Computed values

crystal  space group  system  expt.  method  remark  result
Na1 O10 Te4 Y1  P42/nbc, no. 133  on the r2SCAN structure  -  HSE06 with spin-orbit coupling  -  calculated least direct gap 4.46 eV
clausthalite (PbSe)  -  -  zone-centre TO phonon 44 cm⁻¹ (300 K)  rVV10  without LO-TO splitting  highest zone-center phonon 42 cm⁻¹
C15 LuFe2  Fd-3m, no. 227  -  saturation moment per atom 0.95 μB (lower end of the range 2.85-3.00 quoted from two earlier measurements)  r²SCAN+rVV10  -  magnetic moment 1.23 μB per atom
inverse spinel MgFe2O4  Imma, no. 74  -  MgFe2O4 (P4122): volume 9.98 Å³/atom (diffraction)  DFT-r2SCAN  -  volume 10.3 Å³ per atom